DFT results

compound & symmetry & observed & method & computed band gap [eV] \\
\hline
monoclinic Lu2Si2O7 & C2/m, #12 & optical gap = 7.15 eV (10 K, exciton peak in synchrotron VUV luminescence excitation) & DFT-HSE06 & 6.51 \\
hexagonal Mg2Sn3O8 & P63mc, #186 & - & r²SCANh & 3.86 \\
tetragonal CuZn2GaTe4 & I-42m, #121 & - & HSEsol & 1.74 \\
cubic Ca6HfO8 & Fm-3m, #225 & - & DFT-r2SCAN & 4.70 \\
orthorhombic BaPd2In & Pmmn, #59 & - & DFT-r2SCAN & 0.00 \\
monoclinic BaSr2Mn2Si4O14 & C2, #5 & - & DFT-r2SCAN & 1.74 \\
3R-AgInO2 & - & band gap = 2.0 eV & DFT-r2SCAN & 0.73 \\
chalcopyrite CuGaS2 & - & band gap = 2.43 eV (chalcopyrite, 300 K) & DD-r²SCANH with spin-orbit coupling & 2.23 \\
monoclinic CoGeS & P21/c, #14 & - & DFT-HSE06 & 0.43 \\
rhombohedral Sr2CuO2Cl & R-3m, #166 & - & HSEsol & 4.18 \\
triclinic ZnAuF5 & P-1, #2 & - & DFT-HSE06 & 3.84 \\
monoclinic Cu7Ge3 & C2/m, #12 & - & DFT-r2SCAN & 0.00 \\